Simulation summary

compound, space group, case, observed, functional, remark, result
In2Ga2AlN5, "Imm2, #44", -, -, MACE-MPA-0 (machine-learned potential), -, softest optical mode frequency at q = 0 (negative if unstable) 86.05 cm^-1
InS, "Fm-3m, #225", -, InS (Pnnm): volume 23.29 Å³/atom (diffraction), PET-OMat-S (machine-learned potential), -, atomic volume 23.0 Å³/atom
CuSbOS, "R3m, #160", at 4 GPa, -, DFT-PBE, -, "softest optical mode frequency at q = 0 (negative if unstable) 66.83 cm^-1; orientationally averaged electronic relative permittivity εr,∞ 10.98; polarization-averaged long-wavelength refractive index 3.314"
Al2PAs, "F-43m, #216", -, -, PET-OMAD-S (machine-learned potential), -, atomic volume 21.6 Å³/atom
GeO2, "I41/amd, #141", -, "GeO2 (rutile, P42/mnm): band gap 4.68 eV (10 K, optical absorption)", HSE06@PBE, -, "theoretical direct gap Eg,dir 4.293 eV"
WMoAl10, "P312, #149", -, -, DFT-PBE, -, density of states within about 0.4 eV of the Fermi energy 0.190 states/eV per atom
Ba3HfSn2O9, "P4/mmm, #123", -, -, SevenNet-l3i5 (machine-learned potential), without LO-TO splitting, maximum zone-center phonon frequency (no LO-TO splitting) 682 cm^-1
hexagonal delafossite ScCuO2, -, -1.6% biaxial strain in the (0001) plane, unstrained ScCuO2 (phase not stated): band gap 3.5 eV, hybrid DFT (HSE06), "doubtful: the step to a band edge, which was taken from another method's bands, may not hold here", theoretical band gap 3.77 eV